{"compound": "Tl3AsSe3", "space_group": "R3m", "system": "+0.75% uniaxial strain along [1-100]", "method": "DFT (PBEsol)", "volume [Å³/atom]": 27.9, "measured": "unstrained Tl3AsSe3 (R3m): volume = 28.50 Å³/atom (diffraction)"}
{"compound": "CdCu₄Hf", "space_group": "F4̄3m", "method": "DFT (r2SCAN)", "volume [Å³/atom]": 14.1}
{"compound": "Au₂Ca₂STeF₂", "space_group": "P4mm", "method": "rev-vdW-DF2", "volume [Å³/atom]": 18.7}
{"compound": "RhCs₃F₆", "space_group": "C2/m", "system": "uniaxial [010] strain of -1%", "method": "SevenNet-0 (machine-learned potential)", "volume [Å³/atom]": 22.2}
{"compound": "BiCsSSe", "space_group": "R3m", "system": "(0001) plane strained biaxially by +0.8%", "method": "r2SCAN+SOC", "volume [Å³/atom]": 33.0}
{"compound": "Zn₄Lu", "space_group": "I4/mmm", "method": "DFT (r2SCAN)", "volume [Å³/atom]": 16.5}
{"compound": "HgCd₅SSe₅", "space_group": "P3m1", "method": "DFT (r2SCAN)", "volume [Å³/atom]": 28.5}
{"compound": "Ni₂HfSi₂", "space_group": "I4/mmm", "system": "uniaxial [100] strain of -0.75%", "method": "vdW-DF2", "volume [Å³/atom]": 14.4}
{"compound": "Cr4AlGa", "space_group": "P4/nmm", "method": "hybrid DFT (HSE06)", "volume [Å³/atom]": 12.2}
{"compound": "ordered GeS₀.₂₅Se₀.₅Te₀.₂₅", "space_group": "I4̄2m", "method": "DFT (PBEsol)", "volume [Å³/atom]": 26.2}
{"compound": "MnP-type PdSi", "space_group": "Pnma", "system": "at 1.5 GPa", "method": "optPBE-vdW", "volume [Å³/atom]": 15.2, "measured": "PdSi (Pnma) at ambient pressure: volume = 14.51 Å³/atom (diffraction)"}
{"compound": "C12H10Cl2HgN2O4", "space_group": "P-1", "method": "r2SCAN+D3(BJ)", "volume [Å³/atom]": 11.0, "measured": "volume = 11.63 Å³/atom (298 K, diffraction)"}
{"compound": "gamma-bismuth stannate", "method": "revTPSS", "volume [Å³/atom]": 13.7}
{"compound": "C₁₂H₁₈As₂O₅", "space_group": "P1", "system": "at 1.5 GPa", "method": "rVV10", "volume [Å³/atom]": 8.7}
{"compound": "ordered K₀.₇₅Na₀.₂₅NbO₃", "space_group": "Im3̄m", "system": "(111) plane strained biaxially by -2.4%", "method": "DFT (r2SCAN)", "volume [Å³/atom]": 12.3}
{"compound": "NbWMoS6", "space_group": "P3m1", "method": "r2SCAN+rVV10", "volume [Å³/atom]": 18.4}
{"compound": "bismuth(III) selenide", "space_group": "C2/m", "system": "at 1 GPa", "method": "GFN1-xTB (tight binding)", "volume [Å³/atom]": 24.1, "measured": "Bi2Se3 (R-3m) at ambient pressure: volume = 28.38 Å³/atom (diffraction)"}
{"compound": "zinc hexafluorotitanate", "space_group": "Fm3̄m", "method": "PBEsol+U", "volume [Å³/atom]": 13.9}
{"compound": "silica", "space_group": "Cc", "system": "(001) plane strained biaxially by +1.5%", "method": "Tersoff (force field)", "volume [Å³/atom]": 16.1, "measured": "unstrained SiO2 (Cc): volume = 14.65 Å³/atom (diffraction)"}
{"compound": "Sn₂Ni₃Cu₂", "space_group": "C2/m", "method": "DFT (r2SCAN)", "volume [Å³/atom]": 15.7}
{"compound": "SrHOCl", "space_group": "P63mc", "system": "+1.5% biaxial strain in the (11-20) plane", "method": "hybrid DFT (HSE06)", "volume [Å³/atom]": 19.2}
{"compound": "NiCs₂F₄", "space_group": "I4/mmm", "method": "hybrid DFT (HSE06)", "volume [Å³/atom]": 19.0}
{"compound": "HfTa2Te6", "space_group": "C2/m", "system": "at 3 GPa", "method": "rev-vdW-DF2", "volume [Å³/atom]": 25.7}
{"compound": "CoW₅Ti₆", "space_group": "Immm", "method": "DFT (r2SCAN)", "volume [Å³/atom]": 15.5}